{"compound": "hexagonal Zr2RuN", "space_group": "P63/mmc, hexagonal", "method": "AM05", "DOS near E_F (about ±0.2 eV) [states/eV per atom]": 0.408}
{"compound": "SrCu2P2", "space_group": "I4/mmm", "system": "on the lattice of SrCu2As2", "method": "r2SCAN meta-GGA", "DOS near E_F (about ±0.2 eV) [states/eV per atom]": 0.381}
{"compound": "hexagonal MoP", "space_group": "P-6m2, hexagonal", "method": "vdW-DF-C09", "DOS near E_F (about ±0.2 eV) [states/eV per atom]": 0.386, "mean carrier speed at the Fermi energy [10⁵ m/s]": 6.265}
{"compound": "Heusler LiNi2Sn", "method": "SCAN", "DOS near E_F (about ±0.2 eV) [states/eV per atom]": 0.607, "mean carrier speed at the Fermi energy [10⁵ m/s]": 5.300}
{"compound": "Al", "space_group": "Fm-3m", "system": "+2% uniaxial strain along [001], other dimensions held", "experiment": "unstrained Al (Fm-3m): plasma energy 15 eV, plasma energy 15.3 eV (Drude fit to optical data), product of resistivity and mean free path 7.6 10⁻¹⁶ Ω m² (single crystal, by Fuchs' model, residual resistivity against thickness); unstrained Al (fcc, Fm-3m): plasma energy 14.75 eV (optical)", "method": "r2SCAN meta-GGA", "DOS near E_F (about ±0.2 eV) [states/eV per atom]": 0.369, "mean carrier speed at the Fermi energy [10⁵ m/s]": 15.01, "isotropically averaged Drude plasma energy [eV]": 12.35, "in-plane Drude plasma frequency [eV]": 12.26, "Drude plasma energy ħω_p along the c axis [eV]": 12.53, "orientation-averaged ρλ product [10⁻¹⁶ Ω m²]": 5.358}
{"compound": "tetragonal HfZrBSi", "space_group": "P4/mmm, tetragonal", "method": "AM05", "DOS near E_F (about ±0.2 eV) [states/eV per atom]": 0.386, "mean carrier speed at the Fermi energy [10⁵ m/s]": 6.770}
{"compound": "cubic NiAg2Al", "space_group": "F-43m, cubic", "method": "r2SCAN meta-GGA", "DOS near E_F (about ±0.2 eV) [states/eV per atom]": 0.398, "mean carrier speed at the Fermi energy [10⁵ m/s]": 8.895, "Voigt–Reuss–Hill shear modulus [GPa]": 13.94, "VRH Young's modulus [GPa]": 40.44, "elastic stiffness constant C11 [GPa]": 135.9, "elastic stiffness constant C12 [GPa]": 135.1}
{"compound": "α-Sn", "system": "uniaxial strain ε = -2.4% along [110]", "method": "WC", "DOS near E_F (about ±0.2 eV) [states/eV per atom]": 0.080}
{"compound": "cubic ordered Ta0.5Nb0.5Al", "space_group": "Fm-3m, cubic", "method": "DFT (PBE)", "DOS near E_F (about ±0.2 eV) [states/eV per atom]": 1.054, "mean carrier speed at the Fermi energy [10⁵ m/s]": 3.968}
{"compound": "rhombohedral W3Nb2", "space_group": "R-3m, rhombohedral", "method": "r2SCAN meta-GGA", "DOS near E_F (about ±0.2 eV) [states/eV per atom]": 0.435, "Voigt–Reuss–Hill shear modulus [GPa]": 100.4, "VRH Young's modulus [GPa]": 266.5, "elastic stiffness constant C11 [GPa]": 389.9, "elastic stiffness constant C12 [GPa]": 182.6, "elastic stiffness constant C13 [GPa]": 204.6}
{"compound": "orthorhombic NiCuAl", "space_group": "Imm2, orthorhombic", "method": "DFT-LDA", "DOS near E_F (about ±0.2 eV) [states/eV per atom]": 0.446, "mean carrier speed at the Fermi energy [10⁵ m/s]": 6.412, "Voigt–Reuss–Hill shear modulus [GPa]": 56.15, "VRH Young's modulus [GPa]": 152.7, "Poisson's ratio ν_H in the Hill approximation": 0.360, "longitudinal wave velocity of the polycrystalline aggregate [km s⁻¹]": 5.939}
{"compound": "C15 Au2Bi", "system": "under 6 GPa pressure", "method": "r2SCAN+D3(BJ)", "DOS near E_F (about ±0.2 eV) [states/eV per atom]": 0.217}
{"compound": "Ir3Si", "space_group": "Pm-3m", "system": "on the lattice of Ni3Si", "method": "DFT (PBEsol)", "DOS near E_F (about ±0.2 eV) [states/eV per atom]": 0.658, "isotropically averaged Drude plasma energy [eV]": 6.788, "orientation-averaged ρλ product [10⁻¹⁶ Ω m²]": 6.403}
{"compound": "bcc Na", "experiment": "shear modulus 2.53 GPa (bcc, 298 K), Young's modulus 6.8 GPa (bcc), C11 7.3 GPa (cubic, single crystal, 298 K, adiabatic), C12 6.1 GPa (bcc, single crystal, 298 K)", "method": "DFT-LDA", "DOS near E_F (about ±0.2 eV) [states/eV per atom]": 0.434, "mean carrier speed at the Fermi energy [10⁵ m/s]": 10.93, "Voigt–Reuss–Hill shear modulus [GPa]": 3.10, "VRH Young's modulus [GPa]": 8.36, "elastic stiffness constant C11 [GPa]": 10.24, "elastic stiffness constant C12 [GPa]": 8.69}
{"compound": "HfWC2", "space_group": "P-3m1", "method": "r2SCAN meta-GGA", "DOS near E_F (about ±0.2 eV) [states/eV per atom]": 0.360, "mean carrier speed at the Fermi energy [10⁵ m/s]": 4.019, "isotropically averaged Drude plasma energy [eV]": 3.861, "in-plane Drude plasma frequency [eV]": 3.919, "Drude plasma energy ħω_p along the c axis [eV]": 3.743, "orientation-averaged ρλ product [10⁻¹⁶ Ω m²]": 14.30}
{"compound": "MoSi2-type Hf2Cu", "method": "DFT (PBE)", "DOS near E_F (about ±0.2 eV) [states/eV per atom]": 0.512, "mean carrier speed at the Fermi energy [10⁵ m/s]": 3.889}
{"compound": "face-centered cubic Pt", "experiment": "plasma energy 6.6 eV (300 K, infrared Drude fit)", "method": "LDA (VWN)", "DOS near E_F (about ±0.2 eV) [states/eV per atom]": 1.785, "mean carrier speed at the Fermi energy [10⁵ m/s]": 4.321, "isotropically averaged Drude plasma energy [eV]": 8.908, "orientation-averaged ρλ product [10⁻¹⁶ Ω m²]": 3.446}
{"compound": "MgCu2-type BaRh2", "system": "in the unit cell of BaPt2", "method": "DFT (PBEsol)", "DOS near E_F (about ±0.2 eV) [states/eV per atom]": 1.419}
{"compound": "rhombohedral Sb", "system": "uniaxial strain ε = +1% along [1-100]", "method": "DFT (PBEsol)", "remark": "doubtful", "DOS near E_F (about ±0.2 eV) [states/eV per atom]": 0.082, "isotropically averaged Drude plasma energy [eV]": 2.592}
{"compound": "hexagonal RhTe", "space_group": "P63/mmc, hexagonal", "method": "DFT (PBE)", "DOS near E_F (about ±0.2 eV) [states/eV per atom]": 0.679, "mean carrier speed at the Fermi energy [10⁵ m/s]": 5.424}
{"compound": "kotulskite (PdTe)", "space_group": "P63/mmc", "system": "-0.75% biaxial strain in the (0001) plane", "method": "DFT (PBEsol)", "DOS near E_F (about ±0.2 eV) [states/eV per atom]": 0.484, "mean carrier speed at the Fermi energy [10⁵ m/s]": 5.991, "total energy per atom referenced to zero strain [meV atom⁻¹]": 1.282, "average in-plane normal stress (+ tensile, − compressive) [GPa]": -1.357}
{"compound": "NaTl-type LiZn", "method": "PBE+D3(BJ)", "DOS near E_F (about ±0.2 eV) [states/eV per atom]": 0.297, "mean carrier speed at the Fermi energy [10⁵ m/s]": 10.36}
{"compound": "ZrSi2", "space_group": "Fddd", "system": "on the lattice of TiSi2", "method": "DFT (PBEsol)", "DOS near E_F (about ±0.2 eV) [states/eV per atom]": 0.316, "isotropically averaged Drude plasma energy [eV]": 5.719, "orientation-averaged ρλ product [10⁻¹⁶ Ω m²]": 11.91}
{"compound": "orthorhombic ordered Ta0.5Nb0.5Mo", "space_group": "Cmm2, orthorhombic", "method": "DFT-LDA", "DOS near E_F (about ±0.2 eV) [states/eV per atom]": 0.651, "mean carrier speed at the Fermi energy [10⁵ m/s]": 6.230}